Simulation summary

We ran CHGNet 0.3.0 (machine-learned potential) on cubic Na2WO4 and found that its volume per atom is 14.3 Å³ per atom. In the lab, Na2WO4 (Fd-3m) shows a volume of 13.59 Å³/atom (298 K, diffraction). When BAs (#194) is calculated with LDA (remark: doubtful), the elastic stiffness coefficient c44 is 7.08 GPa and the Voigt-Reuss-Hill Poisson ratio ν_VRH is 0.233. Experiment gives BAs (cubic, F-43m) a Poisson's ratio of 0.22. When SnGe11 (P3m1) is calculated with GFN1-xTB (tight binding), the volume per atom is 24.9 Å³ per atom. When antiperovskite Sc3PbB (at 6 GPa) is calculated with r2SCAN, the volume per atom is 19.2 Å³ per atom. When Sc3PbB (Pm-3m) at ambient pressure is measured, the volume is 19.75 Å³/atom (diffraction). We ran HSE06 on Ga6PAs5 (#156) (using the Al6PAs5 cell parameters) and found that its theoretical min. direct gap is 1.485 eV. We ran PBEsol on LaLuAl2O6 (#155) (uniaxial strain ε = +1% along [0001]) and found that its mean lateral strain ε_lat is -0.182 %. We ran PET-OMAD-S (machine-learned potential) on YSi3 (#221) (at 10 GPa) and found that its lowest optical phonon frequency at Γ (imaginary shown as negative) is -39.05 cm^-1. When MgMnF4 (Cmmm) is calculated with PET-OMat-S (machine-learned potential), the K_0 is 87 GPa. We ran PBE on In2GaAlO6 (#8) and found that its volume per atom is 12.2 Å³ per atom. We ran PET-OMat-S (machine-learned potential) on TaHfC2 (#187) and found that its lowest optical phonon frequency at Γ (imaginary shown as negative) is 160.1 cm^-1. We ran r2SCAN+rVV10 on Cd2InN (#63) (remark: doubtful: it includes the strain energy of another functional's geometry) and found that its formation enthalpy is 0.34 eV/atom. We ran PBE on ordered Ge1.5Si1.5N4 (#5) and found that its average electron effective mass is 0.34 m_0. We ran PET-OMat-S (machine-learned potential) on In2AlN3 (#36) (-2.4% biaxial strain parallel to (100)) and found that its energy relative to the unstrained structure is 13.06 meV atom⁻¹ and its average in-plane stress (σ_xx + σ_yy)/2 (tensile > 0) is -6.164 GPa. We ran r2SCAN on MgCd2ZnS4 (P3m1) (-1% uniaxial strain along [1-100]) and found that its volume per atom is 23.1 Å³ per atom. We ran PBEsol on rock-salt TiN (Fm-3m) and found that its K_0 is 297 GPa. Experiment gives it a bulk modulus of 318 GPa (rock-salt). When wurtzite GaN (#186) (under biaxial strain of +3% in the (0001) plane, other dimensions fixed) is calculated with HSE06@PBE, the theoretical band gap is 2.69 eV. Experiment gives unstrained GaN (wurtzite, P63mc) a band gap of 3.39 eV (298 K).